DFT results

K$_{5}$TcO$_{6}$ (C2/m, monoclinic) by HSE06 => calculated E$_{g}$ 2.88 eV
orthorhombic AgSCN (Pnnm) by HSE06 => calculated E$_{g}$ 3.55 eV [experiment: AgSCN (C2/c): band gap = 3.4 eV (powder, nanostructure, diffuse reflectance)]
Sc$_{2}$Zr$_{8}$O$_{19}$ (P$\bar{4}$m2, tetragonal) by HSE06 => calculated E$_{g}$ 4.13 eV
NpPu$_{2}$As$_{2}$N$_{2}$ (C2/m, monoclinic) by HSE06 => calculated E$_{g}$ 0.00 eV
Rb$_{2}$EuNb$_{2}$O$_{7}$ (I4/mmm, tetragonal) by HSE06 => calculated E$_{g}$ 0.08 eV
Tc(SO4)2 (C2/c) by HSE06 => calculated E$_{g}$ 3.69 eV
CaPdAs (P-6m2) by r2SCAN => calculated E$_{g}$ 0.00 eV
SrLa$_{3}$As$_{4}$ (P2/c, monoclinic) by HSE06 => calculated E$_{g}$ 0.00 eV